Calculated properties

Pt₆CoCr (P4mm) was studied in PBEsol, where its lattice parameter a equals 3.849 Å, its lattice parameter c equals 7.682 Å, its theoretical density equals 18.69 g/cm³ and its mean nearest-neighbour distance equals 2.707 Å. Within r2SCAN, TeO3 (R-3c) is found to have a lattice parameter a of 4.936 Å, a lattice parameter c of 13.06 Å, a theoretical density of 6.349 g/cm³ and a mean nearest-neighbour distance of 1.914 Å. Experimentally, TeO3 (R-3c) has a = 4.908, c = 13.061 Å (diffraction) and a density of 5.07 g/cm³. FeRuBi₂O₆ (P4/mmm) was studied in r2SCAN, where its lattice parameter a equals 5.582 Å, its lattice parameter c equals 3.902 Å, its theoretical density equals 9.162 g/cm³ and its mean nearest-neighbour distance equals 2.122 Å. Mo₂SSe₃ (Cm) (under an applied pressure of 1.5 GPa) was studied in r2SCAN+rVV10, where its lattice parameter a equals 11.74 Å, its unit-cell edge length b equals 6.499 Å, its lattice parameter c equals 8.534 Å, its theoretical density equals 6.377 g/cm³, its mean nearest-neighbour distance equals 2.476 Å and its d_min(Se–first shell) equals 2.484 Å. Al₂Ga₄PSb₅ (P3m1) (+0.75% axial strain in the [11̄00] direction) was studied in r2SCAN, where its lattice parameter a equals 4.272 Å, its lattice parameter c equals 21.05 Å, its theoretical density equals 4.879 g/cm³, its mean nearest-neighbour distance equals 2.583 Å, its d_min(Sb–first shell) equals 2.625 Å and its maximum distance from Sb to its first-shell neighbors equals 2.686 Å. Within r2SCAN, Ni₃Pt (I4/mmm) (spin-unpolarized) is found to have a lattice parameter a of 3.621 Å, a lattice parameter c of 7.148 Å, a theoretical density of 13.15 g/cm³ and a mean nearest-neighbour distance of 2.544 Å. Within PBEsol, CuNiCr₂ (P4/mmm) is found to have a lattice parameter a of 3.418 Å, a lattice parameter c of 3.815 Å, a theoretical density of 8.428 g/cm³ and a mean nearest-neighbour distance of 2.417 Å. Within r2SCAN, Sc2InGa2N5 (R3m) (at 6 GPa) is found to have a lattice parameter a of 3.116 Å, a lattice parameter c of 37.88 Å, a theoretical density of 6.478 g/cm³, a mean nearest-neighbour distance of 2.181 Å, a d_min(Sc–first shell) of 2.200 Å and a maximum distance from Sc to its first-shell neighbors of 2.224 Å. Within r2SCAN, AlCoIrTi (F4̄3m) is found to have a lattice parameter a of 5.995 Å, a theoretical density of 10.05 g/cm³ and a mean nearest-neighbour distance of 2.596 Å. NiCo₃ (R3̄m) (-1.5% equibiaxial strain in (0001)) was studied in PBEsol, where its lattice parameter a equals 2.410 Å, its lattice parameter c equals 24.25 Å, its theoretical density equals 9.614 g/cm³, its mean nearest-neighbour distance equals 2.410 Å, its d_min(Co–first shell) equals 2.410 Å and its maximum distance from Co to its first-shell neighbors equals 2.462 Å. TeSe2 (C2) was studied in r2SCAN+D3(BJ), where its lattice parameter a equals 7.645 Å, its unit-cell edge length b equals 4.273 Å, its lattice parameter c equals 5.329 Å, its theoretical density equals 5.449 g/cm³, its mean nearest-neighbour distance equals 2.482 Å and its ∠(a, c) of the conventional cell equals 91.14 °. orthorhombic beryllium silicon nitride (-1.5% equibiaxial strain in (010)) was studied in HSE06, where its lattice parameter a equals 4.887 Å, its unit-cell edge length b equals 5.769 Å, its lattice parameter c equals 4.590 Å, its theoretical density equals 3.342 g/cm³, its mean nearest-neighbour distance equals 1.726 Å and its d_min(Si–first shell) equals 1.719 Å. Measurements on BeSiN2 (Pna21) find a = 2.869, c = 4.668 Å (mean value; basic cell, superstructure ignored, on the paper's own axes). Measurements on unstrained BeSiN2 (Pna21) find a density of 3.24 g/cm³ (298 K, X-ray). Within r2SCAN, ZnAg₉ (Pmmm) (remark: doubtful: the k-mesh, or the interpolation on it, may be too coarse) is found to have a lattice parameter a of 2.892 Å, a unit-cell edge length b of 4.041 Å and a lattice parameter c of 14.52 Å. Within r2SCAN, SnAg₄ (C2/m) is found to have a lattice parameter a of 9.266 Å, a unit-cell edge length b of 4.253 Å, a lattice parameter c of 6.541 Å, a theoretical density of 9.890 g/cm³, a mean nearest-neighbour distance of 2.910 Å and a ∠(a, c) of the conventional cell of 134.2 °. In the lab, SnAg4 (Mg type (hP2), P63/mmc) shows a density of 10 g/cm³. Within r2SCAN, HfGeSi2O8 (P3) (+0.8% biaxial strain in the (0001) plane) is found to have a lattice parameter a of 5.322 Å, a lattice parameter c of 9.227 Å, a theoretical density of 3.194 g/cm³, a mean nearest-neighbour distance of 1.650 Å, a d_min(Hf–first shell) of 1.924 Å and a maximum distance from Hf to its first-shell neighbors of 1.935 Å. ZrW₃S₇Te (P3m1) (-0.8% equibiaxial strain in (0001)) was studied in r2SCAN+D3(BJ), where its lattice parameter a equals 3.276 Å, its lattice parameter c equals 25.20 Å, its theoretical density equals 7.054 g/cm³, its mean nearest-neighbour distance equals 2.468 Å, its d_min(S–first shell) equals 2.409 Å and its maximum distance from S to its first-shell neighbors equals 2.508 Å.